DFT results

DFT-PBEsol predicts that Sc2CF (space group I41/amd, #141) has a surface energy of the most stable facet and termination of 0.76 J m-2.

DFT-r2SCAN gives Ca2Mg2ThGe3O12 (space group I41/acd, #142) a theoretical density of 5.30 g/cm^3, a signed distance to the hull of all other phases (positive above) of 2 meV atom⁻¹ and a cohesive energy of 5.76 eV per atom.

derived from HSE06, and from the study of self-trapping (r²SCAN, with the carrier's self-interaction removed), with any spin-orbit correction predicts that NaAgAl2F8 (space group P21/m, #11) has a calculated band gap (including any spin-orbit correction) minus the self-trapped hole level depth of 1.64 eV.

DFT-r2SCAN gives Ta2IrAl3 (space group Pm, #6) a volume per atom of 15.2 Å^3/atom.

DFT-r2SCAN gives Sn2GeO6 (space group Pnnm, #58) a theoretical density of 6.73 g/cm^3 and a cohesive energy of 4.86 eV per atom.

DFT-r2SCAN predicts that a (010) slab of yttrium sulfide (Y2S3) (space group Fddd, #70) has a γ_surf of 0.55 J m-2.

PBE0 gives pyrite-type SiO2 (space group Pa-3) (remark: without LO-TO splitting) a highest Γ-point phonon frequency of 843 cm-1. When SiO2 (P42/mnm) is measured, the highest zone-centre phonon is 966.2 cm⁻¹ (Raman).

DFT-r2SCAN gives cubic double perovskite Ba2ScOsO6 a volume per atom of 13.6 Å^3/atom.

DFT-r2SCAN predicts that the (001) surface of Ti9Zn6Sn2N6 (space group P-1) (remark: on (001), nearest to Sn and Zn) has a r2SCAN H2(g) dissociative chemisorption barrier of 1.18 eV and a TS energy for H2 bond scission calculated with the r2SCAN meta-GGA of 1.18 eV.

DFT-HSE06 gives Gd2AlO3N (space group I4mm) a calculated E_g (direct) of 2.37 eV.

DFT-r2SCAN predicts that LuHf2Re6 (space group R-3m, #166) has an elastic shear modulus of 65 GPa and an E-modulus of 180 GPa.

DFT-r2SCAN gives a (10-14) slab of BaNi2P4 (space group P6222, #180) (NSP calculation) a γ_surf of 0.64 J m-2.

DFT-r2SCAN predicts that a (-111) slab of Co2ZnGa4Ge (space group P-1, #2) has an adsorption energy of intact H2 (r²SCAN) of -0.54 eV.

DFT-HSE06 gives BaSrSn2S4 (space group Pc) a calculated E_g (direct) of 2.30 eV and a calculated band gap with SOC of 2.09 eV.

vdW-DF-cx gives TaSeBr (space group R3m) a volume per atom of 23.0 Å^3/atom.

DFT-r2SCAN gives a (120) slab of Be3GePN5 (space group Pna21, #33) a γ_surf of 1.84 J m-2.

DFT-r2SCAN predicts that a (121) slab of Sc3BO6 (space group Pnma, #62) has a γ_surf of 1.44 J m-2.

r²SCAN+rVV10 predicts that FrDySe2 (space group R-3m, #166) has a volume per atom of 32.6 Å^3/atom.

rev-vdW-DF2 predicts that LiPtAsS2 (space group P21) has a volume per atom of 20.8 Å^3/atom.

DFT-HSE06 gives hafnium oxide (HfO2) (space group Pca21, #29) a volume per atom of 11.1 Å^3/atom. Measurements on HfO2 (P21/c) find a volume of 11.53 Å³/atom (diffraction).

r²SCAN+rVV10 predicts that CuSn2As3 (space group Cmc21, #36) has an elastic shear modulus of 21 GPa and an E-modulus of 57 GPa.

r²SCAN+rVV10 predicts that β-SnS (space group Cmcm) has a theoretical density of 5.25 g/cm^3, a signed distance to the hull of all other phases (positive above) of 23 meV atom⁻¹ and a cohesive energy of 3.77 eV per atom. In experiments on SnS (Pnma), the density is 5.27 g/cm³ and the cohesive energy is 682 kJ/mol (heats of formation).

DFT-r2SCAN predicts that a (0001) slab of AlNbO3 (space group P-62m, #189) (remark: may be polar) has a γ_surf of 1.34 J m-2.

DFT-r2SCAN gives Ti5ON3 (space group R3m, #160) a volume per atom of 10.4 Å^3/atom.

r²SCAN+rVV10 predicts that KInTe2 (space group P-4m2) has a volume per atom of 42.6 Å^3/atom. Measurements on KInTe2 (I4/mcm) find a volume of 33.78 Å³/atom (296 K, diffraction).

DFT-r2SCAN predicts that CsAg2PaTe2S2 (space group C2/m, #12) has a magnetic moment of 0.00 μB/atom.

DFT-r2SCAN gives Ta6Ru6AsTe23 (space group Cm) a bulk modulus of 26 GPa.

r²SCAN+rVV10 gives a (110) slab of c-boron phosphide an ionization potential of 5.71 eV.

r²SCANh gives Bi4GaGe4O14(AsO4) (space group P1, #1) a magnetic moment of 0.00 μB/atom.

HSEsol predicts that silver molybdate (Ag2MoO4) (space group Fd-3m, #227) has a calculated band-gap energy of 3.52 eV. In experiments on it, the optical gap is 3.38 eV (the highest of five samples, the lowest being 3.30 eV, at an unstated temperature, by diffuse reflectance, on a powder).

DFT-r2SCAN predicts that a (011) slab of ZrSn2 (space group Fddd, #70) has a work function of 4.13 eV.

DFT-r2SCAN gives LaCuO3 (space group Im-3, #204) a theoretical density of 7.30 g/cm^3, a signed distance to the hull of all other phases (positive above) of 15 meV atom⁻¹ and a cohesive energy of 5.52 eV per atom.